Zn₂Si in Fm3̄m, ε_biax = +2% in the (001) plane; r2SCAN meta-GGA (remark: without LO-TO splitting); ω_max(Γ) 235 cm-1
Ag₂CdGeS₄ in I4̄, ε_biax = +1.5% in the (001) plane; HSE06 hybrid DFT (remark: without LO-TO splitting); ω_max(Γ) 375 cm-1
LuRh₂PtB in P4/mmm; HSE06 hybrid DFT (remark: without LO-TO splitting); ω_max(Γ) 591 cm-1
Al7As5Sb2 in I-4m2; PET-OMat-S (machine-learned potential) (remark: without LO-TO splitting); ω_max(Γ) 369 cm-1
Pb₄S₃Se in P4/mmm; DFT (PBEsol) (remark: without LO-TO splitting); ω_max(Γ) 202 cm-1
wurtz-stannite Cu₂CdSiS₄, under 7.5 GPa; DFT (PBEsol) (remark: without LO-TO splitting); ω_max(Γ) 559 cm-1
zinc-blende strontium monoxide; vdW-DF2 (remark: without LO-TO splitting); ω_max(Γ) 315 cm-1; vs observed: SrO (Fm-3m): highest zone-centre phonon 227 cm⁻¹ (infrared dielectric response)
indium(II) telluride in Fm3̄m; DFT (PBEsol) (remark: without LO-TO splitting); ω_max(Γ) 90 cm-1
LaMgGa₂Al in I4̄m2; PET-OMat-S (machine-learned potential) (remark: without LO-TO splitting); ω_max(Γ) 271 cm-1
CdZn₃SeTeS₂ in Pmm2; HSE06 hybrid DFT (remark: without LO-TO splitting); ω_max(Γ) 304 cm-1
Co₅Pd in P3̄m1, under 10 GPa; MEAM (force field) (remark: without LO-TO splitting); ω_max(Γ) 340 cm-1
MgSe2 in Pnnm, on the lattice of MgTe2; PET-OMAD-S (machine-learned potential) (remark: without LO-TO splitting); ω_max(Γ) 235 cm-1